DFT results

* ordered In0.5Al0.5N (P3m1, No. 156): GGA-PBE calculated band gap E_g 1.00 eV; vs experiment: In0.5Al0.5N (alloy, wurtzite, P63mc): optical gap 2.56 eV (film, sputtered on sapphire, degenerate n-type 10^20-10^21 cm-3, Burstein-Moss shifted)
* sodium zinc oxide (Na2Zn2O3) (P21/c, No. 14), -2.4% (100) biaxial strain: HSE06@PBE calculated band gap E_g 2.87 eV
* BaSc2ZrO6 (P21/c): HSE calculated band gap E_g 4.70 eV
* rubidium silver telluride (Rb5AgTe3) (P-62m, No. 189): DFT-LDA calculated band gap E_g 1.01 eV
* GeBiSbS4, atomically thin sheet: GGA-PBEsol calculated band gap E_g 0.73 eV
* PtSSe (Cm, No. 8), ordered, space group Cm: r²SCAN calculated band gap E_g 0.00 eV
* Li8GeO6 (R-3), on the lattice of Li8SnO6: PBE0@PBE calculated band gap E_g 6.00 eV
* wurtzite CdS (P63mc): GGA-PBEsol calculated band gap E_g 1.08 eV; vs experiment: band gap 2.42 eV (hexagonal)
* InGaAl2N4 (P-4m2): PBE0@PBE calculated band gap E_g 3.43 eV
* cubic perovskite barium zirconate, uniaxially strained by +2% along [111], zero transverse strain: PW91 calculated band gap E_g 3.14 eV; vs experiment: unstrained BaZrO3 (Pm-3m): band gap 5.1 eV (powder, UV-vis diffuse reflectance)
* ordered Sn0.5Si0.5O2 (I41md, No. 109), -2.4% (001) biaxial strain: HSE06@PBE calculated band gap E_g 4.62 eV
* InBiGaAlSb4 (C2): HSEsol calculated band gap E_g 0.00 eV
* SiO2 (C2/c): r²SCAN calculated band gap E_g 6.38 eV; vs experiment: SiO2 (quartz, P3121): band gap 9.0 eV (approximate)
* ZnFe2HfO6 (R3), +2.25% shear strain between [0001] and [11-20]: PBE0 calculated band gap E_g 4.40 eV
* Sr2ZrTiO6 (P4mm): GW (G0W0 from PBE) calculated band gap E_g 3.75 eV
* cubic strontium stannate, under 7.5 GPa pressure: GW (G0W0 from PBE) calculated band gap E_g 3.25 eV; vs experiment: SrSnO3 (orthorhombic, Pnma) at ambient pressure: optical gap 3.88 eV (powder, UV-Vis reflectance)
* chloromagnesite (magnesium chloride): HSEsol calculated band gap E_g 6.63 eV; vs experiment: band gap 9.2 eV
* BiSbSe2Te, atomically thin sheet: GGA-PBEsol calculated band gap E_g 0.82 eV
* Sc2Se2Te (R3m): GW (G0W0 from PBEsol) calculated band gap E_g 0.93 eV
* MgAg (P3m1): LAK calculated band gap E_g 0.00 eV; vs experiment: MgAg (Pm-3m): band gap 0 eV (metallic, no gap)
* ordered W0.5Mo0.5O2 (Cmmm, No. 65): DFT-LDA calculated band gap E_g 0.00 eV
* Sn2SSe2Te (P3m1, No. 156), under 8 GPa pressure: PBE+D3(BJ) calculated band gap E_g 0.00 eV
* Sn5Ge2Si5 (Pmm2, No. 25): GGA-PBEsol calculated band gap E_g 0.00 eV
* ordered Hf0.5Ti0.5O2 (Pmmn, No. 59): HSE calculated band gap E_g 3.78 eV; vs experiment: Hf0.5Ti0.5O2 (orthorhombic, Pbcn): optical gap 3.42 eV (film, annealed, indirect allowed transition, XPS Hf:Ti 0.38:0.62, optical absorption)
* Co-Al compound Co2Al (P-3m1, No. 164): vdW-DF calculated band gap E_g 0.00 eV
* Pd3TeSe5 (P3m1, No. 156): DFT-LDA calculated band gap E_g 0.00 eV
* ordered Sn0.5Si0.5C (P3m1, No. 156), ordered, space group P3m1, 12% unlike pairs: WC calculated band gap E_g 1.12 eV
* HfSnSe2Te2, atomically thin sheet: HSEsol calculated band gap E_g 0.00 eV
* scandium copper sulfide (ScCuS2) (P3m1, No. 156), ε_[0001] = -2.4%, uniaxial: RPBE calculated band gap E_g 1.06 eV; vs experiment: unstrained ScCuS2 (P3m1): band gap 1.8 eV (optical absorption)
* IrRh2Sn (I4/mmm), +2.4% uniaxial strain along [001]: DFT-LDA calculated band gap E_g 0.00 eV
* strontium hafnium tin oxide (Sr2HfSnO6) (Fm-3m, No. 225): HSEsol calculated band gap E_g 5.67 eV
* Sn3STe2 (I4/mmm, No. 139): r²SCAN calculated band gap E_g 0.00 eV